Formula, Space group, Case, Method, Remark, Result, experiment
rhombohedral ordered Mg0.5Zn0.5SnO3, "R3, No. 146", -, hybrid DFT (HSE06), -, calculated smallest direct gap 4.028 eV, -
orthorhombic AgPt2Y2, "Immm, No. 71", -, DFT (r2SCAN), -, resistivity ρ at 300 K 28.2 μΩ-cm, -
monoclinic InLaSSe, "Pm, No. 6", on the lattice of LaAlSeS, MACE-MPA-0 (machine-learned potential), without LO-TO splitting, maximum zone-center phonon frequency (no LO-TO splitting) 204 cm-1, -
Be2CuAlS4, I-42m, -, DFT (r2SCAN), -, volume per atom 16.3 Å3/atom, -
tetragonal ordered PbSe0.5Te0.5, "P4/nmm, No. 129", "+2.4% biaxial strain in the (001) plane, other dimensions held", hybrid DFT (HSE06), -, average distance from each atom to its closest neighbor 3.108 angstrom; min. Te–1NN distance 3.249 angstrom; first-shell Te bond distance (max.) 3.312 angstrom, -
L21 Co2FeGa, -, "+2.4% biaxial strain in the (001) plane, other dimensions held", HSE03, -, softest optical mode frequency at q = 0 (negative if unstable) 190.9 cm-1, -
orthorhombic carbon diselenide, "Cmce, No. 64", at 1.5 GPa, PBEsol+D3(BJ), doubtful: it relaxed to a cell whose proportions differ from the given one's by over 8%, softest optical mode frequency at q = 0 (negative if unstable) 52.28 cm-1, -
tetragonal As2PbSn, "I-42d, No. 122", on the lattice of CdSnAs2, PET-OMat-S (machine-learned potential), -, softest optical mode frequency at q = 0 (negative if unstable) -35.38 cm-1, -
rhombohedral F3S2SeY3, "R32, No. 155", -, DFT (PBEsol), -, low-frequency dielectric constant 17.6, -
rhombohedral Ag5Sn, "R32, No. 155", "+3.6% biaxial strain in the (10-10) plane, other dimensions held", DFT (PBEsol), without LO-TO splitting, maximum zone-center phonon frequency (no LO-TO splitting) 131 cm-1, -
tetragonal KLiTe2Zn, "I-4m2, No. 119", -, N12-SX, -, electron effective mass m* 0.19 m_e, -
monoclinic AgAuPt2, "P2/m, No. 10", +2% biaxial strain in the (001) plane, EAM (force field), without LO-TO splitting, maximum zone-center phonon frequency (no LO-TO splitting) 184 cm-1, -
tetragonal ordered Ga2Si0.5Ge0.5Se, "I-4, No. 82", -, GAM, -, electron effective mass m* 0.07 m_e, -
rhombohedral ordered GaAs0.2Sb0.8, "R3m, No. 160", -, hybrid DFT (HSE06), -, volume per atom 27.7 Å3/atom, -
rhombohedral ordered Sr0.5Ca0.5Br, "R-3m, No. 166", -, vdW-DF2, -, softest optical mode frequency at q = 0 (negative if unstable) 36.62 cm-1, -
tetragonal CuKO, "I4/mmm, No. 139", +1.5% biaxial strain in the (001) plane, DFT (PBEsol), -, volume per atom 19.7 Å3/atom, unstrained CuKO (I4/mmm): volume = 19.82 Å³/atom (diffraction)
K5AgO2S, P4/mmm, -, DFT (r2SCAN), doubtful, hole conductivity effective mass (directional harmonic mean) 2.396 m_e, -
WMoPtNi, Pmmm, -, DFT (r2SCAN), -, resistivity ρ at 300 K 21.9 μΩ-cm, -
monoclinic As2AuGe, "C2/m, No. 12", -0.75% biaxial strain in the (010) plane, DFT (PBEsol), -, volume per atom 19.4 Å3/atom, -
Ba2SrO3, Immm, -, hybrid DFT (HSE06), -, calculated energy band gap 3.55 eV, -
ScSbNi2O6, R3, -1.5% biaxial strain in the (11-20) plane, hybrid DFT (HSE06), not the ground state, strain along the (11-20) plane normal 1.268 %, -
Co4Al3Ge, P4/mmm, -2% biaxial strain in the (001) plane, MACE-MPA-0 (machine-learned potential), -, volume per atom 11.4 Å3/atom, -
cubic Ag4PdSc, "F-43m, No. 216", -, BLYP, -, mean density of states in a window of roughly ±0.2 eV centred on EF 0.764 states/eV per atom, -
Sc9Hf2Zr, Immm, -, hybrid DFT (HSE06), -, volume per atom 24.4 Å3/atom, -